Calculated properties

delta-AuSn in P63/mmc / WC / near-Fermi-level density of states (DOS, window half-width ≈ 0.4 eV) 0.338 states/eV per atom / elastic stiffness c12 85.23 GPa / elastic stiffness c13 65.76 GPa / elastic stiffness c44 30.23 GPa
TaNbS in P21/m, 2 + 2 superlattice / r2SCAN+D3(BJ) / density 10.08 g/cm^3 / avg. NN distance rNN 2.567 Å / unit-cell edge length a 6.636 Å / unit-cell parameter b 3.317 Å / lattice parameter c 9.161 Å / conventional unit cell angle β 90.01 degrees
Ni2PtPdGe2 in P4mm, 1/1 superlattice / r2SCAN-L / near-Fermi-level density of states (DOS, window half-width ≈ 0.4 eV) 0.241 states/eV per atom
TiMn2B in Cmcm / PBEsol+DMFT / largest screened d-shell local moment in the paramagnetic phase 0.397 μB / instantaneous d-shell moment (maximum over sites) 1.960 μB / QP mass enhancement 1.431
β-MoB2 in R-3m / PBEsol+DMFT / largest screened d-shell local moment in the paramagnetic phase 0.068 μB / instantaneous d-shell moment (maximum over sites) 1.720 μB / QP mass enhancement 1.080
Ga2Al2CoFe2 in Cmm2, 2/2 superlattice / DFT-LDA / computed E_gap 0.00 eV
Mo4Ta in I4/m / SG4 / average volume per atom 15.8 Å³ per atom
KHSO3 in P-1 / DFT-LDA / electron band mass 1.45 m₀
AgCuIn2 in P-6m2 / MACE-MPA-0 (machine-learned potential) / E_form 0.09 eV per atom
YGe3 in Cmcm / r2SCAN+SOC / average volume per atom 20.7 Å³ per atom
magnesium metastannate (MgSnO3) in Cmcm / r2SCAN meta-GGA / E_form -2.16 eV per atom
ordered Ba0.5Sr0.5Ga3Al in Pmn21, 2/2 superlattice / MACE-MPA-0 (machine-learned potential) / bulk modulus K 46 GPa
Al3Ta4Si3 in P2/m, 1/1 superlattice / r2SCAN meta-GGA / average volume per atom 15.5 Å³ per atom
Ir3Co in I4/mmm / r2SCAN meta-GGA / near-Fermi-level density of states (DOS, window half-width ≈ 0.4 eV) 0.899 states/eV per atom / spin polarization near the Fermi level -17.06 % / largest local magnetic moment (spin contribution) 1.916 μB
Al2YLaO6 in P4/mmm, 2/2 superlattice / evGW0@r2SCAN / computed E_gap 4.95 eV
InIr5 in P-3m1 / DFT (PBEsol) / computed E_gap 0.00 eV
Cu3Au in I4/mmm / PET-OMat-S (machine-learned potential) / average volume per atom 13.4 Å³ per atom [experiment: Cu3Au (Pm-3m): volume 13.08 Å³/atom (diffraction)]
Ni2PtCuCo2Si6 in Pm, 1/1 superlattice / r2SCAN meta-GGA / E_form -0.26 eV per atom
ordered KBr0.5Cl0.5 in P4/nmm, 2/2 superlattice / SCAN+rVV10 / average volume per atom 32.5 Å³ per atom
ordered NaCuBr0.5Cl0.5I in P3m1, 2/2 superlattice / r2SCAN meta-GGA / E_form -1.06 eV per atom
ordered PbSbO2I0.5Cl0.5 in Amm2 / r2SCAN meta-GGA / electron band mass 0.41 m₀
PtSn4-type Sn4Ir / DFT (PBEsol) / average volume per atom 22.6 Å³ per atom [experiment: Sn4Ir (I41/acd): volume 22.66 Å³/atom (diffraction)]
Al3CuRh2Pt2 in Pmmm, 1/1 superlattice / r2SCAN meta-GGA / average volume per atom 13.6 Å³ per atom
Cd2HfAlPd4 in P4/mmm, 1 + 1 superlattice / HSE06 hybrid DFT / computed E_gap 0.00 eV